Crystal; Space group; System; Functional; Volume [Å³/atom]; measured
Si7C; Pm; -; DFT (PBEsol); 17.2; -
TiW; P4/mmm, No. 123; -; DFT (r2SCAN); 15.9; -
SrBiCuS2Se; Cmcm, No. 63; -; PET-OMat-S (machine-learned potential); 24.4; -
C5H10N10O2; P-1, No. 2; external pressure of 2 GPa; HSE06+D3; 9.2; C5H10N10O2 (P-1) at ambient pressure: volume = 10.41 Å³/atom (100 K, diffraction)
CrPt7; I4/mmm; -1.5% uniaxial strain along [001]; DFT (r2SCAN); 15.0; -
LuSbO3; R3m; -; hybrid DFT (HSE06); 17.0; -
CsRbMgCrH6; P3m1; spins alternating (10-10) planes; DFT (PBEsol); 16.3; -
In2Ga2PAsSb2; Amm2; -; DFT (r2SCAN); 27.9; -
C5H7Cl2N5; Pnma; -; r²SCAN+D3(BJ); 10.6; volume = 10.73 Å³/atom (150 K, diffraction)
VCo; Pm-3m, No. 221; -; DFT (LDA); 11.3; -
ScMn2Ga5; I4/mmm, No. 139; ferromagnetic (101) planes stacked antiferromagnetically; DFT (PBEsol); 14.9; -
CdSnZnSe3; P3m1; -; PET-OMat-S (machine-learned potential); 23.6; -
CsAlSe2; C2/c, No. 15; -; SevenNet-l3i5 (machine-learned potential); 37.2; -
Zn7HgSe7Te; P3m1; +2% uniaxial strain along [0001]; hybrid DFT (HSE06); 24.9; -
Co2ScO6; P-31m, No. 162; -; PET-OMat-S (machine-learned potential); 10.1; -
sodium lanthanum titanate; P4/mmm, No. 123; [110] axis strained uniaxially by +1.6%; DFT (r2SCAN); 11.8; -